Computed values

Q: What does rSCAN give for PtIr₅ (P4/mmm)?
A: The density of states within about 0.2 eV of the Fermi level is 0.993 states/eV per atom.

Task: estimate the GGA-PBEsol result for In₆SbPTe₄ (C2/m).
Answer: formation energy -0.21 eV/atom

Task: estimate the GGA-PBEsol result for Ca₃N₂ (tricalcium dinitride) (C2/m).
Answer: volume 16.8 Å³/atom

Q: What does TASK give for InTe (indium(II) telluride) (R-3m) (-0.8% equibiaxial strain in (0001))?
A: The calculated smallest direct gap is 1.429 eV.
Measurements on unstrained InTe (I4/mcm) find a band gap of 0.22 eV (polycrystal, optical absorption).

Task: estimate the MS-PBEl result for TaWSi2As2 (P4mm).
Answer: density of states within about 0.2 eV of the Fermi level 0.290 states/eV per atom

Q: What does HSE06 hybrid DFT give for Ca₂Ba₂As₂O (I4/mmm)?
A: The calculated band gap is 1.10 eV.

Task: estimate the GGA-PBEsol result for Ga₂AsBi (I-42d).
Answer: bulk modulus 53 GPa

Q: What does PET-OMAD-S (machine-learned potential) give for GaZn₃N₄ (P-43m)?
A: The transverse speed of sound in a polycrystal is 2.558 km/s and the elastic Debye temperature is 380.7 K.

Q: What does r2SCAN meta-GGA give for GaZn₃Zr₂ (Pmm2)?
A: The lowest optical phonon at the zone centre (negative if imaginary) is 100.6 cm⁻¹.

Task: estimate the r2SCAN meta-GGA result for wurtzite GaN (P63mc) (+2% biaxial strain in the (10-10) plane).
Answer: volume 11.8 Å³/atom
In experiments on unstrained GaN (P63mc), the volume is 11.52 Å³/atom (diffraction).

Task: estimate the r2SCAN meta-GGA result for Au₂SrGe₂ (I4/mmm).
Answer: density 9.397 g/cm³, mean distance to the nearest neighbour 2.787 Å, lattice constant a 4.587 Å, lattice constant c 10.53 Å and mean distance from the Ge site to its 4 nearest neighbours 2.611 Å
As measured, it has a density of 9.89 g/cm³ (ThCr2Si2 type, X-ray density, X-ray diffraction) and a = 4.51, c = 10.35 Å (single crystal, single-crystal X-ray diffraction).

Task: estimate the MACE-MPA-0 (machine-learned potential) result for NbScSr₂O₆ (Fm-3m).
Answer: volume 13.8 Å³/atom